Computed values

DFT (PBE) run on AlBiFe2O6 [C2/m, #12] (remark: not the ground state) finished: average DOS within approximately ±0.2 eV of the Fermi level = 0.300 states/eV per atom, near-EF spin polarization = 13.53 %, maximum spin magnetic moment on a single atom = 2.236 Bohr magnetons
DFT-LDA run on ordered Sb2Se1.5Te1.5, isolated sheet finished: E_vac − E_VBM = 5.2 eV
rev-vdW-DF2 run on CrVAs2Cl2 [P-6m2, #187], -1% [11-20] uniaxial strain (remark: doubtful) finished: cell parameter along the c axis = 26.55 Å, mass density = 5.023 g/cm3, mean distance to the closest neighbouring atom = 2.424 Å, distance from chlorine to the closest atom in its first coordination shell = 2.303 Å, maximum distance from Cl to its first-shell neighbors = 2.394 Å, strain averaged over the two transverse directions = 0.339 %
PET-OMat-S+D3(BJ) (machine-learned potential) run on WSSe [P-3m1, #164], +1.5% equibiaxial strain in (0001) finished: atomic volume = 19 Å³ per atom
HSE06 hybrid DFT run on CuBr (copper(I) bromide) [Fm-3m, #225] finished: calculated Eg (direct) = 3.642 eV [lab value: CuBr (zincblende, F-43m): band gap = 2.98 eV]
DFT (PBE) run on TaTiSi2 [Cmmm, #65] finished: mass density = 7.703 g/cm3, mean distance to the closest neighbouring atom = 2.577 Å, a-axis lattice constant = 3.569 Å, cell length b = 4.571 Å, cell parameter along the c axis = 7.532 Å, average distance from the Ta site to its 12 nearest neighbors = 2.840 Å
r2SCAN meta-GGA run on Pu2C3-type yttrium sesquicarbide, -1.5% [111] uniaxial strain finished: average DOS within approximately ±0.4 eV of the Fermi level = 0.317 states/eV per atom, energy relative to the unstrained structure = 0.282 meV atom⁻¹, uniaxial stress σ (positive in tension) = -1.527 GPa
PET-OMAD-S (machine-learned potential) run on LaB3O6 (lanthanum metaborate) [C2/c, #15], -1.2% equibiaxial strain in (001) finished: atomic volume = 11 Å³ per atom [lab value: unstrained LaB3O6 (C2/c): volume = 10.53 Å³/atom (diffraction)]
PET-OMAD-S (machine-learned potential) run on Ti [P6/mmm], +1% uniaxial strain along [11-20] (remark: without LO-TO splitting) finished: highest Γ-point phonon frequency = 205 cm⁻¹
SevenNet-l3i5 (machine-learned potential) run on HfZrTiN3 [P3m1, #156], under uniaxial strain of +1% in the [0001] direction, other dimensions fixed finished: energy relative to the unstrained structure = 1.402 meV atom⁻¹, uniaxial stress σ (positive in tension) = 3.994 GPa
rev-vdW-DF2 run on 1T-HfSe2 [P-3m1], +1.2% shear strain between [11-20] and [0001] finished: directionally averaged hole effective mass (harmonic mean) = 0.260 m_e, energy relative to the unstrained structure = 0.123 meV atom⁻¹, τ_shear = 0.135 GPa
DFT (PBEsol) run on SrCaPb2O6 [P4/mmm, #123] finished: atomic volume = 15 Å³ per atom
DFT (PBE) run on 3R-copper indium oxide, +1.5% equibiaxial strain in (11-20) finished: minimum optical phonon frequency ω_min at the Γ point (imaginary modes negative) = 116.3 cm⁻¹
HSE06 hybrid DFT run on ordered GaP0.5As0.5 [P-4m2, #115], lattice fixed to that of Al2PAs finished: calculated band-gap energy = 1.7 eV [lab value: unstrained GaP0.5As0.5 (alloy, F-43m): band gap = 2.0 eV (300 K)]
DFT (PBEsol) run on CoNiF4 [P21/c], -1.5% uniaxial strain along [010] finished: maximum spin magnetic moment on a single atom = 2.603 Bohr magnetons, energy relative to the unstrained structure = 0.446 meV atom⁻¹, uniaxial stress σ (positive in tension) = -0.623 GPa
MACE-MPA-0 (machine-learned potential) run on ZnSiSe3 [R3c, #161], lattice fixed to that of ZnSiS3 finished: K0 = 157 GPa
PET-MAD-S 1.6 (machine-learned potential) run on rock-salt TiN [Fm-3m], +0.75% uniaxial strain along [111] finished: atomic volume = 10 Å³ per atom [lab value: unstrained TiN (Fm-3m): volume = 9.51 Å³/atom (diffraction)]
PET-MAD-S 1.6 (machine-learned potential) run on cubic perovskite cesium magnesium fluoride, +2.4% biaxial (001) strain at constant perpendicular cell length finished: energy relative to the unstrained structure = 7.965 meV atom⁻¹, average in-plane stress (tensile positive) = 3.340 GPa
DFT (PBEsol) run on Ti3Co3GeSi2 [P-6, #174] finished: a-axis lattice constant = 6.018 Å, cell parameter along the c axis = 3.668 Å, mass density = 6.482 g/cm3, mean distance to the closest neighbouring atom = 2.396 Å
r2SCAN meta-GGA run on FeSb2 [Pnnm] finished: average DOS within approximately ±0.2 eV of the Fermi level = 0.399 states/eV per atom, near-EF spin polarization = -58.74 %, maximum spin magnetic moment on a single atom = 1.463 Bohr magnetons
DFT (PBEsol) run on RbKH4N2 [Pm] finished: calculated band-gap energy = 2.2 eV
DFT-LDA run on Ge2SbGaTe5 [P3m1, #156] (remark: doubtful: it includes the strain energy of another functional's geometry) finished: formation energy from the elements = -0.1 eV atom⁻¹
LDA (VWN)+U run on MnCl2 (manganese(II) chloride) [C2/m, #12] finished: magnetization M = 0.0 μ_B/atom
DFT-LDA run on In2GaP2As [Imm2] finished: calculated band-gap energy = 0.4 eV